DFT results

Task: estimate the r2SCAN result for La₃ONSe₂ [C2/m, monoclinic] (at T = 600 K).
Answer: κ_lat 1.3 W m-1 K-1, lattice thermal conductivity κ_pure of isotopically pure material 1.4 W m-1 K-1, κ_lat (grain size 100 nm) 1.1 W m-1 K-1, lattice thermal diffusivity (D_lat) 0.81 mm²/s, isochoric heat capacity Cv 1.66 MJ/(m³ K) and anharmonic phonon linewidth as a percentage of phonon frequency (weighted by heat capacity) 4.7

Q: What does r²SCAN+rVV10 give for wurtzite InAs (at T = 300 K)?
A: The lattice contribution to the thermal conductivity parallel to a is 24 W m-1 K-1, the lattice thermal conductivity along the b axis is 24 W m-1 K-1 and the κL along c is 25 W m-1 K-1.
In experiments on InAs (P63mc), the thermal conductivity is 14 W/(m K) (nanostructure, 70 nm, along c, 295 K, 3-omega on suspended single nanowires).

Q: What does r2SCAN give for Ca₂TeO₅ [C2/c, monoclinic] (at T = 300 K)?
A: The lattice contribution to the thermal conductivity parallel to a is 4.1 W m-1 K-1, the lattice thermal conductivity along the b axis is 4.1 W m-1 K-1 and the κL along c is 5.4 W m-1 K-1.

Q: What does r2SCAN give for pyrite-type PbO₂ (at T = 600 K)?
A: The κ_lat is 2.4 W m-1 K-1, the lattice thermal conductivity κ_pure of isotopically pure material is 2.4 W m-1 K-1, the κ_lat (grain size 100 nm) is 2.2 W m-1 K-1, the lattice thermal diffusivity (D_lat) is 0.79 mm²/s, the isochoric heat capacity Cv is 3.04 MJ/(m³ K) and the anharmonic phonon linewidth as a percentage of phonon frequency (weighted by heat capacity) is 6.6.

Q: What does r2SCAN give for Zn2Sn3O8 [C2/m] (at 300 K)?
A: The lattice contribution to the thermal conductivity parallel to a is 12 W m-1 K-1, the lattice thermal conductivity along the b axis is 22 W m-1 K-1 and the κL along c is 24 W m-1 K-1.

Task: estimate the r²SCAN+rVV10 result for GeSbS [Pnna] (at 300 K).
Answer: lattice contribution to the thermal conductivity parallel to a 3.6 W m-1 K-1, lattice thermal conductivity along the b axis 3.1 W m-1 K-1 and κL along c 0.67 W m-1 K-1

Task: estimate the r2SCAN result for LiRhS₄ [P2₁/c, monoclinic] (at T = 600 K).
Answer: lattice contribution to the thermal conductivity parallel to a 6.3 W m-1 K-1, lattice thermal conductivity along the b axis 7.0 W m-1 K-1 and κL along c 7.3 W m-1 K-1

Q: What does r²SCAN+rVV10 give for Ba₄BiAsO [I4mm, tetragonal] (at T = 300 K)?
A: The κ_lat is 0.80 W m-1 K-1, the lattice thermal conductivity κ_pure of isotopically pure material is 0.80 W m-1 K-1, the κ_lat (grain size 100 nm) is 0.65 W m-1 K-1, the lattice thermal diffusivity (D_lat) is 0.70 mm²/s, the isochoric heat capacity Cv is 1.14 MJ/(m³ K) and the anharmonic phonon linewidth as a percentage of phonon frequency (weighted by heat capacity) is 5.7.

Q: What does r²SCAN+U give for BaCaMn₂O₅ [P4/mmm, tetragonal] (at T = 600 K)?
A: The lattice contribution to the thermal conductivity parallel to a is 5.1 W m-1 K-1, the lattice thermal conductivity along the b axis is 5.1 W m-1 K-1 and the κL along c is 2.6 W m-1 K-1.

Task: estimate the r2SCAN result for Ca₃Si₂As₄ [C2/c, monoclinic] (at T = 300 K).
Answer: lattice contribution to the thermal conductivity parallel to a 4.6 W m-1 K-1, lattice thermal conductivity along the b axis 3.8 W m-1 K-1 and κL along c 4.6 W m-1 K-1

Task: estimate the r2SCAN result for Rb₂CaCd₂O₄ [C2/m, monoclinic] (at T = 300 K).
Answer: lattice contribution to the thermal conductivity parallel to a 2.0 W m-1 K-1, lattice thermal conductivity along the b axis 3.4 W m-1 K-1 and κL along c 2.4 W m-1 K-1

Q: What does r²SCAN+rVV10 give for Ba₂ZnHfS₅ [Cmc2₁, orthorhombic] (at T = 300 K)?
A: The κ_lat is 1.8 W m-1 K-1, the lattice thermal conductivity κ_pure of isotopically pure material is 1.8 W m-1 K-1, the κ_lat (grain size 100 nm) is 1.3 W m-1 K-1, the lattice thermal diffusivity (D_lat) is 1.2 mm²/s, the isochoric heat capacity Cv is 1.57 MJ/(m³ K) and the anharmonic phonon linewidth as a percentage of phonon frequency (weighted by heat capacity) is 3.1.

Task: estimate the r2SCAN result for CuBe₂GaS₄ [I4̄2m, tetragonal] (at T = 600 K).
Answer: lattice contribution to the thermal conductivity parallel to a 8.9 W m-1 K-1, lattice thermal conductivity along the b axis 8.9 W m-1 K-1 and κL along c 7.2 W m-1 K-1

Task: estimate the r2SCAN result for Gd₃MgAlS₇ [P6₃, hexagonal] (at T = 600 K).
Answer: κ_lat 1.1 W m-1 K-1, lattice thermal conductivity κ_pure of isotopically pure material 1.1 W m-1 K-1, κ_lat (grain size 100 nm) 0.88 W m-1 K-1, lattice thermal diffusivity (D_lat) 0.56 mm²/s, isochoric heat capacity Cv 1.89 MJ/(m³ K) and anharmonic phonon linewidth as a percentage of phonon frequency (weighted by heat capacity) 4.2

Q: What does r²SCAN+U give for Co₅RhO₈ [R3̄m, rhombohedral] (at T = 600 K)?
A: The κ_lat is 24 W m-1 K-1, the lattice thermal conductivity κ_pure of isotopically pure material is 24 W m-1 K-1, the κ_lat (grain size 100 nm) is 13 W m-1 K-1, the lattice thermal diffusivity (D_lat) is 6.3 mm²/s, the isochoric heat capacity Cv is 3.82 MJ/(m³ K) and the anharmonic phonon linewidth as a percentage of phonon frequency (weighted by heat capacity) is 0.88.

Task: estimate the r2SCAN result for beta-Cu₃V₂O₈ (at T = 600 K).
Answer: κ_lat 3.0 W m-1 K-1, lattice thermal conductivity κ_pure of isotopically pure material 3.0 W m-1 K-1, κ_lat (grain size 100 nm) 2.4 W m-1 K-1, lattice thermal diffusivity (D_lat) 0.90 mm²/s, isochoric heat capacity Cv 3.30 MJ/(m³ K) and anharmonic phonon linewidth as a percentage of phonon frequency (weighted by heat capacity) 4.7

Task: estimate the r²SCAN+rVV10 result for Cs₂IrBr₄Cl₂ [I4/mmm, tetragonal] (at T = 300 K).
Answer: κ_lat 0.59 W m-1 K-1, lattice thermal conductivity κ_pure of isotopically pure material 0.60 W m-1 K-1, κ_lat (grain size 100 nm) 0.51 W m-1 K-1, lattice thermal diffusivity (D_lat) 0.47 mm²/s, isochoric heat capacity Cv 1.27 MJ/(m³ K) and anharmonic phonon linewidth as a percentage of phonon frequency (weighted by heat capacity) 3.7

Q: What does r2SCAN give for SrGa2P2 [P63/mmc] (at 300 K)?
A: The κ_lat is 11 W m-1 K-1, the lattice thermal conductivity κ_pure of isotopically pure material is 11 W m-1 K-1, the κ_lat (grain size 100 nm) is 6.2 W m-1 K-1, the lattice thermal diffusivity (D_lat) is 6.2 mm²/s, the isochoric heat capacity Cv is 1.70 MJ/(m³ K) and the anharmonic phonon linewidth as a percentage of phonon frequency (weighted by heat capacity) is 0.93.

Task: estimate the r2SCAN result for KYbSiS₄ [P2₁, monoclinic] (at T = 300 K).
Answer: lattice contribution to the thermal conductivity parallel to a 1.4 W m-1 K-1, lattice thermal conductivity along the b axis 1.1 W m-1 K-1 and κL along c 0.62 W m-1 K-1

Task: estimate the r2SCAN result for MgScGaO₄ [Imma, orthorhombic] (at T = 300 K).
Answer: lattice contribution to the thermal conductivity parallel to a 30 W m-1 K-1, lattice thermal conductivity along the b axis 30 W m-1 K-1 and κL along c 28 W m-1 K-1

Q: What does r²SCAN+U+rVV10 give for Tl₂Mn₃Cl₈ [C2/m, monoclinic] (at T = 300 K)?
A: The lattice contribution to the thermal conductivity parallel to a is 0.56 W m-1 K-1, the lattice thermal conductivity along the b axis is 0.62 W m-1 K-1 and the κL along c is 0.80 W m-1 K-1.

Q: What does r2SCAN give for MnCu₃ [Pm3̄m, cubic] (at T = 600 K) (remark: metallic, and in good metals electrons carry most of the heat; by PBEsol, their part is 49 W/(m K) at 300 K; the lattice part leaves out scattering by electrons, so may be too high)?
A: The κ_lat is 3.0 W m-1 K-1, the lattice thermal conductivity κ_pure of isotopically pure material is 3.0 W m-1 K-1, the κ_lat (grain size 100 nm) is 2.8 W m-1 K-1, the lattice thermal diffusivity (D_lat) is 0.92 mm²/s, the isochoric heat capacity Cv is 3.29 MJ/(m³ K) and the anharmonic phonon linewidth as a percentage of phonon frequency (weighted by heat capacity) is 4.4.

Task: estimate the r2SCAN result for MgSO4 [Pnma] (at 300 K).
Answer: κ_lat 5.7 W m-1 K-1, lattice thermal conductivity κ_pure of isotopically pure material 5.8 W m-1 K-1, κ_lat (grain size 100 nm) 4.0 W m-1 K-1, lattice thermal diffusivity (D_lat) 2.5 mm²/s, isochoric heat capacity Cv 2.26 MJ/(m³ K) and anharmonic phonon linewidth as a percentage of phonon frequency (weighted by heat capacity) 1.9

Q: What does r2SCAN give for SrAu₂S₄ [I4₁/a, tetragonal] (at T = 600 K)?
A: The κ_lat is 3.9 W m-1 K-1, the lattice thermal conductivity κ_pure of isotopically pure material is 3.9 W m-1 K-1, the κ_lat (grain size 100 nm) is 2.4 W m-1 K-1, the lattice thermal diffusivity (D_lat) is 2.2 mm²/s, the isochoric heat capacity Cv is 1.78 MJ/(m³ K) and the anharmonic phonon linewidth as a percentage of phonon frequency (weighted by heat capacity) is 2.1.